Calculated properties

Formula & Space group & Case & Functional & Remark & Result & lab value \\
\hline
cubic V3As & Pm-3n, no. 223 & at the lattice parameters of V3P & GGA-PBEsol & doubtful: the average over energy may be far from the value at the Fermi level itself, and can even change the other way & near-Fermi-level density of states (DOS, window half-width ≈ 0.2 eV) 0.590 states/eV per atom & - \\
arsenopyrite-type RuSbS & - & - & HSE & - & theoretical direct gap Eg,dir 1.723 eV & - \\
tetragonal ordered Sn0.5Ge0.5O & P4mm, no. 99 & - & rVV10 & doubtful: the cell and its end members may not have kept one structure & mixing enthalpy with respect to P4/nmm SnO and P4/nmm GeO 13.55 meV/atom & - \\
L12 ZrPt3 & Pm-3m & -0.75% biaxial strain in the (001) plane & EAM (force field) & - & cell volume per atom 17 Å³ per atom & unstrained ZrPt3 (Pm-3m): volume = 15.88 Å³/atom (diffraction) \\